Computed values

[r2SCAN] CsKHgO2 [I4mm], on the lattice of CsRbHgO2: theoretical direct band gap = 2.415 eV
[PBEsol] Cu2GaAlO4 [P-6m2]: theoretical direct band gap = 1.980 eV
[r2SCAN0+SOC] Cd4HgSeTe4 [I-4]: theoretical direct band gap = 1.781 eV
[HSEsol] MgCdSe2 [P-4m2], -1.2% biaxial strain in the (001) plane: theoretical direct band gap = 2.323 eV
[PBEsol+U] BaHfV2O8 [P-3m1]: theoretical direct band gap = 3.316 eV
[GW (G0W0@r2SCAN)] WMo3SSe7 [P3m1], at 3 GPa: theoretical direct band gap = 1.412 eV
[PBEsol] Rb2HgSnTe4 [I-42m]: theoretical direct band gap = 0.806 eV
[HSE06] Zn2ZrO4 [Imma]: theoretical direct band gap = 4.351 eV
[HSE06] HgCdTe2 [P3m1], on the lattice of PbCdTe2: theoretical direct band gap = 0.411 eV
[HSE06] SnO [Pmn21], +1.5% shear strain between [100] and [010]: theoretical direct band gap = 2.756 eV [experimental value: unstrained SnO (P4/nmm): smallest direct gap 2.5 eV]
[HSE06] ZnMg3S3Se [R3m]: theoretical direct band gap = 3.309 eV
[r2SCAN] LaTaO4 [Cmc21], -3.6% biaxial strain in the (010) plane: theoretical direct band gap = 4.405 eV
[HSE06] Na2SrS2 [P-3m1], on the lattice of Na2BaS2: theoretical direct band gap = 3.571 eV
[evGW@r2SCAN] CdZrO3 [Pnma]: theoretical direct band gap = 4.217 eV
[HSE06] LiHSe [Cc], -1.6% uniaxial strain along [001]: theoretical direct band gap = 3.803 eV, strain energy E_s = 0.368 meV atom⁻¹, longitudinal stress in uniaxial tension (+) or compression (−) = -0.405 GPa
[r2SCAN] Cd3Zn3S2Te4 [Cm]: theoretical direct band gap = 0.591 eV
[DD-RSH-CAM] SiO2 [Ibam], -2.4% uniaxial strain along [100]: theoretical direct band gap = 11.01 eV [experimental value: unstrained SiO2 (P42/mnm): optical gap 8.75 eV (single crystal, 290 K, optical absorption threshold)]
[r2SCAN] Sn2Sc2Se5 [P-3m1] (remark: doubtful: the gap is so narrow that the bands may be crossed or inverted): theoretical direct band gap = 0.719 eV
[HSE06+D3(BJ)] ZrHf2SSe5 [P3m1]: theoretical direct band gap = 1.783 eV, direction-averaged hole mass m_h (harmonic mean) = 0.299 m₀, modulus of rigidity (Hill average) = 32.39 GPa, E_VRH = 77.90 GPa, elastic stiffness c11 = 135.8 GPa, elastic stiffness c12 = 25.40 GPa
[r2SCAN+rVV10] ordered Ga0.5Al0.5As [P2/m], on the lattice of GaAlP2: theoretical direct band gap = 0.241 eV
[LDA] ordered Ge0.5Si0.5O2 [Cmmm]: theoretical direct band gap = 3.494 eV
[HSE06] ScTaO4 [C2/c]: theoretical direct band gap = 5.575 eV
[r2SCAN] K2PbSe2O8 [R-3m]: theoretical direct band gap = 4.759 eV
[HSE06] Sr4AsBiO [I4mm]: theoretical direct band gap = 1.758 eV
[HSEsol] Ag2NaAsSe4 [I-4], on the lattice of Ag2CuAsSe4: theoretical direct band gap = 1.357 eV
[LDA] ScGe2TaO8 [I-4]: theoretical direct band gap = 3.533 eV
[HSE06] SrZrSO6 [P312], +2.4% shear strain between [11-20] and [0001]: theoretical direct band gap = 3.999 eV
[HSE06] Sr4Se2BrCl3 [Cm]: theoretical direct band gap = 4.501 eV
[DD-r2SCANH] GaB2N2P [I-4m2]: theoretical direct band gap = 2.051 eV
[HSE06] Ba2CaTe3 [P-3m1]: theoretical direct band gap = 2.881 eV, direction-averaged hole mass m_h (harmonic mean) = 0.405 m₀
[HSE06] ordered In0.6Al0.4P [I-4m2], +1% biaxial strain in the (001) plane: theoretical direct band gap = 2.060 eV [experimental value: In0.6Al0.4P (alloy, P63mc): band gap 2.23 eV (nanostructure, 300 K, photoluminescence)]
[DSH] YAuS2 [R-3m]: theoretical direct band gap = 4.101 eV